First-principles data

rock-salt HfN in Fm-3m (+2% biaxial strain in the (111) plane) was studied in PET-OMat-S (machine-learned potential), where its energy relative to the unstrained cell equals 11.50 meV/atom and its mean in-plane stress, positive in tension equals 7.855 GPa. rhombohedral LiScSeTe in R3m was studied in DFT (PBEsol), where its mean electron mass equals 0.46 electron masses. Ba2GaNbO6 in Fm-3m was studied in HSE06 hybrid DFT, where its volume equals 13 Å³ per atom. 3R beta-CuCNS in R3m (ε = +2% along [11-20], all other strain components zero) was studied in r2SCAN meta-GGA, where its static permittivity equals 5. Within DFT (PBEsol), zinc-blende GaAs in F-43m is found to have a computed band gap of 0.4 eV. Measurements on it find a band gap of 1.4 eV (300 K). Within HSE06 hybrid DFT, cubic Y2CuAu in Fm-3m is found to have a lowest optical phonon at the zone centre (negative if imaginary) of 53.81 cm⁻¹. Within r2SCAN meta-GGA, L12 TiCo3 in Pm-3m (+1.2% (110) biaxial strain) (remark: doubtful) is found to have a volume of 12 Å³ per atom. Experimentally, unstrained TiCo3 (Pm-3m) has a volume of 11.38 Å³/atom (diffraction). LiFeI4 in I-4 was studied in r2SCAN meta-GGA, where its mean electron mass equals 3.92 electron masses. Within HSE06 hybrid DFT, tetragonal ordered Mo0.5W0.5Fe3Si2 in I4/mmm is found to have a volume of 11 Å³ per atom. Within PET-OMat-S (machine-learned potential), cubic HfNiCuIn in F-43m is found to have an energy of formation of -0.3 eV per atom. ScGaAl2O6 in R3m was studied in AM05, where its volume equals 10 Å³ per atom. Within DFT (PBEsol), tetragonal SrAl2Se4 in I422 (remark: doubtful) is found to have a hole mass (harmonic mean over directions) of 0.425 m_e. Within N12, rhombohedral Ta2RuAl3 in R-3m (cell parameters taken from Hf2RuAl3) is found to have a computed band gap of 0.0 eV. Cd5ZnSe3Te3 in P3m1 was studied in DFT (PBEsol) (remark: without LO-TO splitting), where its top optical phonon equals 216 cm⁻¹. Within MACE-MPA-0 (machine-learned potential), orthorhombic PbSn3TeSe3 in Amm2 is found to have a shear modulus (Hill average) of 10.16 GPa, a Young's modulus (Hill average) of 27.72 GPa, a Poisson's ratio (Hill average) of 0.364, a longitudinal speed of sound in a polycrystal of 2.724 km/s, a transverse speed of sound in a polycrystal of 1.260 km/s and an elastic Debye temperature of 135.9 K. Within r2SCAN meta-GGA, GaAl2N3 in P3m1 (-1% biaxial strain in the (0001) plane) is found to have a computed band gap of 3.5 eV. In the lab, GaAl2N3 (alloy, P63mc) shows a band gap of 4.87 eV (film, optical transmittance and reflectance). Within HSE06 hybrid DFT, trigonal ordered Mg0.5Cd0.5S0.5Te0.5 in P3m1 (+0.5% strain applied along the [0001] axis) is found to have a mean transverse strain of -0.152 %. hexagonal PtIr2Cu3 in P-6m2 ((0001) biaxial strain, ε∥ = +2.25%, ε⊥ = 0) was studied in r²SCAN+SOC, where its density of states within about 0.2 eV of the Fermi level equals 1.032 states/eV per atom, its energy relative to the unstrained cell equals 24.32 meV/atom and its mean in-plane stress, positive in tension equals 11.89 GPa. Hf2GaC in R3m was studied in DFT (PBEsol) (remark: without LO-TO splitting), where its top optical phonon equals 616 cm⁻¹. Within DFT (PBEsol), rhombohedral AuRhO2 in R-3m is found to have a hole mass (harmonic mean over directions) of 2.326 m_e, a shear modulus (Hill average) of 49.39 GPa, a Young's modulus (Hill average) of 136.6 GPa, an elastic constant C11 of 251.5 GPa, an elastic constant C12 of 125.9 GPa and an elastic constant C13 of 166.2 GPa. Within WC, tetragonal CaMo2O4 in I41/amd (remark: doubtful: it includes the strain energy of another functional's geometry) is found to have an energy of formation of -2.1 eV per atom. tetragonal PtNi2Ga in I-4m2 was studied in rMS-RPBEl, where its energy of formation equals -0.4 eV per atom. Within r2SCAN meta-GGA, trigonal SrLaZn2Sb2 in P-3m1 is found to have a density of states within about 0.2 eV of the Fermi level of 0.496 states/eV per atom, a Drude plasma energy (mean over directions) of 3.162 eV, a Drude plasma energy (in the basal plane) of 3.082 eV, a resistivity times mean free path, ρλ (mean over directions) of 23.59 10⁻¹⁶ Ω m² and a resistivity times mean free path, ρλ (in the basal plane) of 25.76 10⁻¹⁶ Ω m². Within rev-vdW-DF2, ScGe2InSe5 in P3m1 is found to have a density of states within about 0.2 eV of the Fermi level of 0.321 states/eV per atom.